Simulation summary

ordered Ag2Cd0.5Hg0.5SnS2Se2 in P1 by DFT-PBEsol → V/N 25.5 Å³ per atom
TaFe4Cd in F-43m by DFT-PBEsol (remark: without LO-TO splitting) → highest-frequency Γ mode without LO–TO splitting 366 cm^-1
RePd2Co in I4/mmm by DFT (LDA) → C13 232.3 GPa, C33 442.7 GPa, C44 179.3 GPa, Poisson's ratio (Hill) 0.310, polycrystalline longitudinal sound velocity 5.709 km s⁻¹, aggregate shear-wave velocity VS 2.994 km s⁻¹
Ni3Sn2Sb in Cmcm by DFT-HSE06 → calculated energy gap 0.00 eV
NbZnCd2In3 in C2/m by r2SCAN+rVV10 → V/N 21.5 Å³ per atom
C12H4I4O2S4 in P-1, -1% (100) biaxial strain by r2SCAN+rVV10 → E_strain 0.366 meV atom⁻¹, average of the two in-plane principal stresses (tension taken as positive) -0.326 GPa
LaB4C4 in P-6m2 by DFT-r2SCAN → unit-cell parameter a 5.396 Å, unit-cell parameter c 4.642 Å, volumetric mass density 3.266 g/cm3, mean nearest-neighbor separation 1.687 Å
phosphorus in R-3m, at p = 4 GPa by HSE06+D3 → V/N 20.2 Å³ per atom; vs experimental value: P (Cmce) at ambient pressure: volume 19.03 Å³/atom (293 K, diffraction)